Task: estimate the harmonic transition-state theory on rev-vdW-DF2 result for the reaction CH3C(O)CHC(CH2)O* → CH3C(O)CHCCH2* + O* on Al/Ir-terminated IrAl(110) (remark: this method missed its lab check on barriers).
Answer: log10 of the forward rate constant in s⁻¹ at 200 °C 2.9, log10 of the forward rate constant in s⁻¹ at 300 °C 4.7, log10 of the forward rate constant in s⁻¹ at 400 °C 5.9 and log10 of the reverse rate constant in s⁻¹ at 300 °C, per site at unit coverages 3.6

Task: estimate the ωB97M-V/SMD//B3LYP-D4 result for the attack of aqueous HF on SiH2(GeH3)–H (molecular model of SiGe) with Si–H bond rupture (3 extra explicit H2O, [etchant] = 1 M, associative pathway) (remark: this method missed its lab check; the change with temperature is unreliable).
Answer: Δ‡G at 80 °C (greatest increase from the reactants or any preceding local minimum) 91.6 kJ mol⁻¹ and log10 of the reaction rate per bond in 1/s from the Eyring equation at 80 °C with 1 M etchant -0.7

Q: What does r2SCAN+rVV10 give for the reaction C2H3O2* + NH3 → AcOH + NH2* at a full inhibitor layer of acetic acid (bound by AcOH → C2H3O2* + ½ H2; 7.6 per nm²) on bare Ru(0001) (1.57 nm² cell)?
A: The Bader atomic charge of the N atom taking part in the reaction, at the transition state is -1.23 e and the Bader atomic charge of the H atom taking part in the reaction, at the transition state is 0.57 e.

Task: estimate the r2SCAN+rVV10 result for HfCl4 adsorbed on GaN(0001), with H on three in four of the top Ga atoms (non-dissociative adsorption, θ = 0.95 nm⁻²) (remark: not checked against measurements; the slab has an unscreened polarization field; a bond of the surface opens).
Answer: binding energy to the surface (negative if bound) -2.17 eV

Task: estimate the PBEsol on HSE06 geometries result for a complex of H in an interstitial position and a Cu-on-Zn substitution in ZnO (charge +1, spin 1/2, about Cs symmetry, nucleus: Zn with 4 O at 1.97 to 2.02 Å, 3.56 Å from the atom with the most spin) (remark: the isotropic part lacks core polarization).
Answer: isotropic hyperfine coupling constant of ⁶⁷Zn -0.03 MHz and ⁶⁷Zn anisotropic hyperfine constant b (A∥ = a + 2b) 1.21 MHz

Task: estimate the LAK + Boltzmann transport with a constant mean free path result for L10 GaTi (r2SCAN-relaxed structure) (remark: the same calculation in r2SCAN missed its lab check).
Answer: weak-field ordinary Hall coefficient at 295 K with the magnetic field along the a axis -0.281 ×10⁻¹⁰ m³/C, weak-field ordinary Hall constant at 295 K for a c-axis field (positive if hole-like) -0.189 ×10⁻¹⁰ m³/C and low-field ordinary Hall constant at 295 K, averaged over field directions (positive if hole-like) -0.250 ×10⁻¹⁰ m³/C

Q: What does r2SCAN+rVV10 give for a free-standing (001) film of 2 cation layers cut from polar orthorhombic (Pca21) ZrO2 (polar axis c, 1×2 cell, with 1 × (O²⁻ added on the positive face and O²⁻ taken off on the negative face) per 53 Å² cell, faces named by its polarization as cut) (remark: not checked against measurements; the film left that phase as it relaxed, and what it became depends on the search)?
A: The out-of-plane distance between metal-ion layers 1 and 2, numbered from the positively poled face is 2.545 Å.

Task: estimate the DFT (PBEsol) result for polar orthorhombic (Pca21) Hf0.5Zr0.5O2 with Si on 6.25% of the cation sites and uncompensated vacancies on 1.56% of the O sites (stress-free, one quasi-random Hf15Zr15Si2O63 cell, single domain, axis 1 the long one and 3 along the polarization as counted from fluorite) (remark: not checked against measurements).
Answer: effective piezoelectric coefficient d33,f of a clamped film along c -5.02 pm/V

Task: estimate the r2SCAN + spin-orbit coupling result for LaPtAl [Pnma] (r2SCAN structure, axes b < a < c).
Answer: average Fermi velocity 3.48 ×10⁵ m/s

Q: What does HSE06 ΔSCF on r2SCAN geometries give for the metal atom (of those within 4 Å) whose 1s level changes most at an O vacancy (charge +2) in amorphous In-Zn oxide (In:Zn = 1:2) (remark: not checked against measurements; a learned potential made the glass; without the cell's charged background, about 0.2 eV higher per unit of positive charge; some sites aren't minima in HSE06; some sites include a lasting rearrangement of the glass)?
A: The In 3d ⟨ΔE_b⟩ over 4 In sites (zero at the mean In binding energy of the film without defects) is 0.42 eV, the ΔE_B(In 3d) relative to the In average in the defect-free film (minimum of 4 In sites) is 0.23 eV and the shift in In 3d core-electron binding energy (ΔCEBE) from the In average of the film without defects, maximum of 4 indium sites is 0.61 eV.

Measurements on AlSrGe (P-6m2) find a = 4.304, c = 4.741 Å (experimental lattice constant quoted from Evans et al.).
Task: estimate the r2SCAN meta-GGA result for hexagonal AlSrGe [P-6m2] (remark: the lattice has imaginary phonons at 295 K in one or more functionals).
Answer: lattice constant a 4.298 Å and unit cell dimension c 4.776 Å

Q: What does r2SCAN+rVV10 give for wurtzite Al0.67Sc0.33N with 8.33% Y on the cation sublattice (uniform switching path through layered-hexagonal, (0001) film, ε_biax = +1%, one quasirandom Al28Sc16Y4N48 cell)?
A: The V_TS per cation is 22.11 Å^3, the c/a ratio at the saddle point is 1.346 and the calculated E_g (at the transition state) is 1.46 eV.

Task: estimate the B2GP-PLYP-D3(BJ)//ωB97X-D3(BJ) result for the gas-phase dissociative electron attachment e⁻ + Te(OH) → Te + OH⁻ (remark: not checked against measurements).
Answer: thermochemical onset at 0 K 0.84 eV

Task: estimate the r2SCAN meta-GGA result for interstitial N in a heterostructure of monoclinic HfO2(010) between TiN(001) electrodes carrying 7.5 extra O per square nanometre (at interface 1, within the outer electrode plane, coverage 9.4×10¹³ cm⁻²) (remark: one site in one model).
Answer: length of the N atom's shortest bond, to N 1.4 Å and q_B(N), the net Bader charge -0.97 e

Q: What does HSE06 hybrid DFT give for O-site vacancy in amorphous quaternary In–Ga–Zn–O, In:Ga:Zn = 2:3:1 (mean across sites) (remark: a learned potential made the glass; not checked against measurements; the RPA puts such levels lower in energy; some of its traps are shallow in r2SCAN, and may ionise in a larger cell)?
A: The transition level ε(+2/0) measured down from the CBM is -0.03 eV, the (+2/0) charge transition level below the conduction band minimum, after any downhill hop in each charge state is -0.18 eV and the +2/0 transition level below the conduction band, with both charges kept at one site is 0.09 eV.

Task: estimate the r2SCAN meta-GGA result for regular network Hf-O bond near the interface of a-In2O3 with an a-HfO2 overlayer (1.5 Å into the amorphous HfO2 from interface 2, total charge 0, reaction: among the atoms of Hf-O + H2, a step that breaks In-O, In-O, In-O, In-O, In-O, O-Hf and H-H and forms In-O, In-O, In-O, In-O, In-O, In-O, In-O, O-H and O-H) (remark: one path at one site in one model; a more direct path may be much lower; an end point may not be fully relaxed; may include a change elsewhere in the stack; more than one step, with one saddle converged; the path dips below its end; only H's modes are counted; not checked against measurements).
Answer: zero-point energy contribution to the forward reaction barrier for hydrogen (¹H) -0.017 eV, ZPE correction to the forward barrier (D) -0.012 eV, zero-point energy correction to the reverse barrier for hydrogen -0.185 eV, zero-point energy correction to the reverse barrier for deuterium -0.131 eV, change in reaction energy due to zero-point energy, for hydrogen 0.168 eV and reaction-energy shift from zero-point motion for ²H 0.119 eV